Calculated properties

Compound	Space group	Case	experiment	Method	Remark	WF [eV]
(001) monoclinic NaCO2 surface	#14	20.8 Å film	-	DFT (r2SCAN)	doubtful	4.5
LaNi2Si2	-	(100)-oriented slab, about 8 Å thick (on the ordered crystal's own axes), with Sr for the outermost La	-	DFT-PBE	-	3.3
(11-20) rhombohedral cadmium silicon arsenide surface	#160	6.1 Å film	-	DFT-PBEsol	-	5.1
(001) rock-salt nickel hydride surface	-	11.2 Å film	-	DFT-PBE	-	4.8
hcp Ru	P63/mmc	(11-20) surface, 6.8 Å film	Ru (hcp, P63/mmc): work function 4.71 eV (298 K)	DFT-PBE	-	4.5
(100) orthorhombic MoRuAl4 surface	#65	6.8 Å film	-	r2SCAN+rVV10	-	4.5
(100) tetragonal hafnium silicon selenide surface	#129	3.6 Å film	-	DFT (r2SCAN)	-	4.6
Ba2IrO4	-	(001)-oriented slab, about 13 Å thick (on the ordered crystal's own axes), with Pb for the outermost Ba	-	DFT (LDA)	-	4.2
(10-10) trigonal Au2CuSn3 surface	#164	3.7 Å film	-	DFT-PBEsol	-	4.4
(111) L12 LaPb3 surface	#221	8.6 Å film	-	revPBE	-	3.3
(101) tetragonal diplatinum silicide surface	-	9.9 Å film	Pt2Si (I4/mmm): work function 5.6 eV	DFT-PBE	-	4.9
iron rhodium	-	(110)-oriented slab, about 8 Å thick	-	DFT-PBEsol	-	4.9
Ni3Zn2Sn2	C2/m	(001) surface, 4.7 Å film	-	DFT-PBEsol	-	4.2
(11-20) trigonal barium disilicide surface	-	12.2 Å film	-	RPBE	-	2.9
(10-10) α-nickel(II) sulfide surface	-	12.0 Å film	-	DFT-PBE	-	5.4
(11-20) hexagonal close-packed platinum surface	-	4.1 Å film	Pt (Fm-3m): work function 5.3 eV (in vacuum)	PW91	-	5.3
(10-10) hexagonal TiPdGe surface	#189	7.6 Å film	-	DFT (r2SCAN)	-	4.3
HfSn2Te3Se3	-	sheet	-	DFT (r2SCAN)	doubtful	5.5
(010) monoclinic TiTaSi4 surface	#11	7.1 Å film	-	DFT (LDA)	-	4.6
(010) orthorhombic MgCdZn2O4 surface	#38	3.9 Å film	-	PBE+D3	-	5.6
alpha-Zr	P63/mmc	(11-20) surface, 9.7 Å film	Zr (P63/mmc): work function 4.12 eV (thermionic emission)	DFT-PBEsol	-	3.2
(111) fcc copper surface	-	16.8 Å film	work function 4.94 eV (single crystal, (111) face, clean surface)	r2SCAN+D3(BJ)	-	4.8
(001) face-centered cubic gold surface	-	16.3 Å film	work function 5.47 eV (fcc, single crystal, (001) face)	revPBE	-	4.9
(111) fcc silver surface	-	12.0 Å film	work function 4.46 eV ((111) face)	DFT (LDA)	-	4.9
Bi3SbTe6	-	As atom occupying a Te lattice site (As_Te) (site 3 of 6) in a sheet, 1 in 12	-	DFT-PBE	-	5.2
(100) orthorhombic TaV surface	#65	9.6 Å film	-	DFT-PBE	-	3.7
(100) tetragonal yttrium dicarbide surface	-	5.4 Å film	-	DFT-PBEsol	-	3.2
PdNiGe	P4/nmm	(100) surface, 7.2 Å film	-	DFT (r2SCAN)	-	4.6
(100) orthorhombic CuAs2 surface	#58	9.5 Å film	-	DFT-PBE	-	4.2
(110) tetragonal MnNi2 surface	#139	3.7 Å film	-	DFT-PBE	-	4.6
Ta	Im-3m	(110) surface, 11.6 Å film	work function 4.8 eV (single crystal, (110) face, linear temperature fit extrapolated to 0 K, thermionic emission)	DFT (LDA)	-	5.0
NiPSeS2	-	2D sheet	-	DFT-PBE	not the ground state; doubtful	5.1